DFT results

Crystal & Symmetry & System & Functional & Result & experimental value \\
\hline
CdZn3P8 & C2 & - & r2SCAN+rVV10 & volume per atom 20.3 Å^3/atom & - \\
BaZnSiO4 & P63 & (11-20) surface & r²SCAN & surface energy 1.06 J m-2 & - \\
ThGe & No. 194 & - & r²SCAN & volume per atom 34.4 Å^3/atom & ThGe (Fm-3m): volume 27.45 Å³/atom (diffraction) \\
tetragonal calcium tungsten oxide & - & - & HSE06 & calculated Eg 5.69 eV & - \\
Ba₂HfTe₄ & No. 55 & (011) surface & r2SCAN+rVV10 & surface energy 0.43 J m-2 & - \\
LuB3C3 & P-62m & - & r²SCAN & magnetization M 0.00 μB/atom & - \\
CsGa₃Te₄ & No. 10 & - & r2SCAN+rVV10 & volume per atom 35.3 Å^3/atom & - \\
CsSc₉Ir₈Pt₄Al₅Te₂ & No. 47 & - & r²SCAN & bulk modulus 81 GPa & - \\
Ti₂RuCu & No. 123 & - & r²SCAN & bulk modulus 183 GPa & - \\
Zn₃SnAs₂Te₂ & No. 115 & - & r²SCAN & electronic contribution to the dielectric constant from r2SCAN 10.42 & - \\
Ca₂Mg₉Rh₄ & No. 139 & (112) surface & r²SCAN & surface energy 1.00 J m-2 & - \\
ZnAl₂SnP₄ & No. 82 & - & r²SCAN & formation energy -0.51 eV per atom & - \\